With HSE06, we obtain for FeCoGe4 [Cmmm] (remark: doubtful) an atomic volume of 16.8 Å3/atom.
With PET-OMAD-S (machine-learned potential), we obtain for Si11Ge [C2] an atomic volume of 17.7 Å3/atom.
With HSE06, we obtain for HgAlBSnO6 [R3] an atomic volume of 11.9 Å3/atom.
Calculations on LaCu3P2 [C2/m] with MACE-MPA-0 (machine-learned potential) yield an atomic volume of 16.4 Å3/atom.
With r2SCAN-L, we obtain for ordered Mo2.5W0.5Si [P-4m2] an atomic volume of 14.8 Å3/atom.
Calculations on MgTl2SiSe4 [I-42m] with AM05 yield an atomic volume of 26.9 Å3/atom.
With r²SCAN, we obtain for BaZrP2 [C2/m] an atomic volume of 25.0 Å3/atom.
Calculations on Zr2Co2Zn [C2/m] with r²SCAN yield an atomic volume of 15.6 Å3/atom.
With MACE-MPA-0 (machine-learned potential), we obtain for ScBiO4 [Cmmm] an atomic volume of 13.5 Å3/atom.
Calculations on LiSr4B3N6 [Im-3m] with HSE06 yield an atomic volume of 14.8 Å3/atom. As measured, it has a volume of 14.80 Å³/atom (diffraction).
Calculations on TiV4Mo [Cmmm] with PBEsol yield an atomic volume of 13.8 Å3/atom.
With r²SCAN, we obtain for ordered MgSe0.75S0.25 [R3m] an atomic volume of 31.6 Å3/atom.
Calculations on ordered Ba0.25Ca0.75Se [Imma] with HSE06 yield an atomic volume of 29.1 Å3/atom.
With PBEsol, we obtain for MgPd2Sb [Fm-3m] an atomic volume of 16.8 Å3/atom.
With PET-OMat-S (machine-learned potential), we obtain for Hf4Ti2SiGe3 [Amm2] an atomic volume of 17.9 Å3/atom.
With PBEsol, we obtain for PtNi5 [P4/mmm] an atomic volume of 11.3 Å3/atom.
Calculations on CaI2 (calcium iodide) [R-3m] with r2SCAN+D3(BJ) yield an atomic volume of 40.7 Å3/atom.
With r²SCAN, we obtain for ordered ZnS0.25Se0.75 [P3m1] an atomic volume of 21.9 Å3/atom.
Calculations on PdAu5Cu4 [Cmmm] with r2SCAN+D3(BJ) yield an atomic volume of 14.6 Å3/atom.
Calculations on Sc5GeSeS4 [C2/m] with PET-OMAD-S (machine-learned potential) yield an atomic volume of 19.6 Å3/atom.
With SevenNet-0 (machine-learned potential), we obtain for KPrS2 [R-3m] an atomic volume of 28.7 Å3/atom. When KPrS2 (R-3m) is measured, the volume is 27.77 Å³/atom (302 K, diffraction).
Calculations on Ag2SiO3 (silver metasilicate) [Pmmn] with SevenNet-0 (machine-learned potential) yield an atomic volume of 13.3 Å3/atom. Experimentally, Ag2SiO3 (P212121) has a volume of 13.35 Å³/atom (diffraction).
With r2SCAN+rVV10, we obtain for half-Heusler ZrNiBi an atomic volume of 20.0 Å3/atom.
Calculations on CaSn2S5 [P-1] with PBEsol yield an atomic volume of 24.0 Å3/atom.
Calculations on FePt2Ni [C2/m] with r2SCAN+rVV10 yield an atomic volume of 13.4 Å3/atom.
With PET-OMAD-S (machine-learned potential), we obtain for ScZrTiNbC4 [Imma] an atomic volume of 11.4 Å3/atom.
With PBEsol, we obtain for Pt5NiGe3 [Amm2] an atomic volume of 14.7 Å3/atom.
Calculations on Ag2SnS2Se [Cmc21] with r²SCAN yield an atomic volume of 25.6 Å3/atom.
Calculations on GaB4As3PSb [P1] with r²SCAN yield an atomic volume of 15.6 Å3/atom.
With PET-OMat-S (machine-learned potential), we obtain for V5CrC4 [Cm] an atomic volume of 9.7 Å3/atom.
Calculations on SrCuSeF [P4/nmm] with HSE06 yield an atomic volume of 18.5 Å3/atom. Measurements on it find a volume of 18.25 Å³/atom (diffraction).
With PET-OMat-S (machine-learned potential), we obtain for MnGe2 [Fmmm] an atomic volume of 13.9 Å3/atom.